Crystal, Space group, System, Theory, Remark, V/N [Å³ per atom], measured
Sm6Co6As17, "I-43m, #217", -, DFT-PBE, -, 19.9, -
RuPt, P4/mmm, +0.8% biaxial strain in the (001) plane, PET-OMAD-S (machine-learned potential), -, 14.2, -
ordered Sc0.75In0.25N, "Cmmm, #65", -, DFT-PBEsol, -, 11.5, -
cubic BaTiO3, Pm-3m, "at 4 GPa, started as Pm-3m", SevenNet-0 (machine-learned potential), -, 12.8, BaTiO3 (Pm-3m) at ambient pressure: volume = 12.86 Å³/atom (diffraction)
Ge3Si5C4, Pm, +2.4% biaxial strain in the (100) plane, MACE-MPA-0 (machine-learned potential), doubtful: it relaxed to a cell whose proportions differ from the given one's by over 8%, 14.0, -
MnFePt6, "P4/mmm, #123", (100)-plane biaxial strain: -1.6%, DFT-PBEsol, -, 14.2, -
NiMoP2, "P6_3/mmc, #194", [0001] axis strained uniaxially by +1.2%, DFT-PBEsol, -, 13.2, -
Ru2GeSi, P21, -, DFT-PBEsol, -, 13.5, -
TiTaAl2, "P3m1, #156", (0001)-plane biaxial strain: +2.4%, DFT-PBE, -, 17.8, -
Tl3SbS3, "R3m, #160", [11-20] axis strained uniaxially by +1.5%, DFT-PBEsol, -, 26.9, -
LiAgGa2Si2, "P-3m1, #164", P = 6 GPa, DFT-PBE, -, 16.0, -
ordered Hf0.5Ti1.5N, "Pmn2_1, #31", (001)-plane biaxial strain: +2.4%, PET-OMAD-S (machine-learned potential), -, 13.1, -